Simulation summary

| formula | space group | case | method | remark | result | measured |
|---|---|---|---|---|---|---|
| ScInO3 | P63/mmc | -1.5% equibiaxial strain in (10-10) | GGA-PBEsol | - | c lattice constant 12.35 Å; crystal density 5.481 g/cm^3; average nearest-neighbor distance ⟨dNN⟩ 2.067 Å; min. In–1NN distance 2.207 Å; maximum distance from In to its first-shell neighbors 2.247 Å; out-of-plane strain ε⊥ for the (10-10) orientation 1.527 % | - |
| VMo2TaC4 | R3m | -1.5% equibiaxial strain in (10-10) | GGA-PBE | - | c lattice constant 29.49 Å; crystal density 9.677 g/cm^3; average nearest-neighbor distance ⟨dNN⟩ 2.136 Å; min. C–1NN distance 2.071 Å; maximum distance from C to its first-shell neighbors 2.236 Å; out-of-plane strain ε⊥ for the (10-10) orientation 1.139 % | - |
| WN | P63mc | -1.2% equibiaxial strain in (10-10) | GGA-PBEsol | - | c lattice constant 6.339 Å; crystal density 14.28 g/cm^3; average nearest-neighbor distance ⟨dNN⟩ 1.973 Å; min. N–1NN distance 1.973 Å; maximum distance from N to its first-shell neighbors 2.061 Å; out-of-plane strain ε⊥ for the (10-10) orientation 1.670 % | unstrained WN (hexagonal, P-6m2): density 15940 kg/m³ |
| LaLuAl2O6 | I-42m | -1.2% equibiaxial strain in (100) | GGA-PBEsol | - | c lattice constant 7.426 Å; crystal density 7.577 g/cm^3; average nearest-neighbor distance ⟨dNN⟩ 1.970 Å; min. O–1NN distance 1.855 Å; maximum distance from O to its first-shell neighbors 1.902 Å; out-of-plane strain ε⊥ for the (100) orientation 0.844 % | - |
| CdSnO2 | P4mm | - | PBE+D3(BJ) | - | c lattice constant 4.326 Å; crystal density 6.416 g/cm^3; average nearest-neighbor distance ⟨dNN⟩ 2.221 Å | - |
| Cu3Au3Sn2 | P-6m2 | +1.6% equibiaxial strain in (10-10) | GGA-PBEsol | - | c lattice constant 4.310 Å; crystal density 12.71 g/cm^3; average nearest-neighbor distance ⟨dNN⟩ 2.736 Å; min. Au–1NN distance 2.727 Å; maximum distance from Au to its first-shell neighbors 3.281 Å; out-of-plane strain ε⊥ for the (10-10) orientation -3.107 % | - |
| Pb2HfZrO6 | P4mm | +1% biaxial strain in the (100) plane | GGA-PBEsol | - | c lattice constant 17.05 Å; crystal density 8.965 g/cm^3; average nearest-neighbor distance ⟨dNN⟩ 2.134 Å; min. Pb–1NN distance 2.540 Å; maximum distance from Pb to its first-shell neighbors 2.559 Å; out-of-plane strain ε⊥ for the (100) orientation -0.647 % | - |
| tetragonal PbTiO3 | - | -2.4% equibiaxial strain in (100) | GGA-PBE | - | c lattice constant 4.646 Å; crystal density 7.385 g/cm^3; average nearest-neighbor distance ⟨dNN⟩ 1.990 Å; min. Ti–1NN distance 1.753 Å; maximum distance from Ti to its first-shell neighbors 1.753 Å; out-of-plane strain ε⊥ for the (100) orientation 1.827 % | unstrained PbTiO3 (P4mm): density 7.78 g/cm³ (ceramic); unstrained PbTiO3 (tetragonal, P4mm): a = 3.904, c = 4.151 Å |
| ZrSiC2 | P3m1 | - | r²SCAN | doubtful | c lattice constant 22.45 Å | - |
| ordered Ga0.5Al0.5N | P3m1 | -0.8% equibiaxial strain in (10-10) | GGA-PBE | - | c lattice constant 15.31 Å; crystal density 4.667 g/cm^3; average nearest-neighbor distance ⟨dNN⟩ 1.917 Å; min. Al–1NN distance 1.900 Å; maximum distance from Al to its first-shell neighbors 1.922 Å; out-of-plane strain ε⊥ for the (10-10) orientation 0.484 % | - |
| Ga5BAs6 | P3m1 | -3% equibiaxial strain in (10-10) | GGA-PBEsol | - | c lattice constant 18.72 Å; crystal density 5.419 g/cm^3; average nearest-neighbor distance ⟨dNN⟩ 2.328 Å; min. B–1NN distance 2.037 Å; maximum distance from B to its first-shell neighbors 2.037 Å; out-of-plane strain ε⊥ for the (10-10) orientation 2.234 % | - |
| GeSc4Te7 | P-3m1 | - | rev-vdW-DF2 | doubtful | c lattice constant 23.77 Å | - |
| otavite (CdCO3) | R-3c | -0.75% biaxial strain in the (10-10) plane | r²SCAN | - | c lattice constant 16.17 Å; crystal density 4.980 g/cm^3; average nearest-neighbor distance ⟨dNN⟩ 1.491 Å; min. Cd–1NN distance 2.293 Å; maximum distance from Cd to its first-shell neighbors 2.307 Å; out-of-plane strain ε⊥ for the (10-10) orientation 0.760 % | unstrained CdCO3 (R-3c): a = 4.92, c = 16.295 Å (powder XRD); unstrained CdCO3 (hexagonal, R-3c): density 5.026 g/cm³ |
| Fe2CoPt5Ni2 | P4mm | +0.5% equibiaxial strain in (100) | GGA-PBE | - | c lattice constant 18.64 Å; crystal density 15.27 g/cm^3; average nearest-neighbor distance ⟨dNN⟩ 2.669 Å; min. Pt–1NN distance 2.642 Å; maximum distance from Pt to its first-shell neighbors 2.727 Å; out-of-plane strain ε⊥ for the (100) orientation -0.325 % | - |
| RuNiGe4 | R-3m | uniaxially strained by -1% along [11-20] | GGA-PBEsol | - | c lattice constant 20.21 Å; crystal density 7.835 g/cm^3; average nearest-neighbor distance ⟨dNN⟩ 2.465 Å; min. Ni–1NN distance 2.446 Å; maximum distance from Ni to its first-shell neighbors 2.485 Å; mean transverse strain ε_trans 0.409 % | - |
| HfNbCN | R3m | - | GGA-PBEsol | doubtful | c lattice constant 15.59 Å; average distance from the Hf site to its 6 nearest neighbors 2.256 Å | - |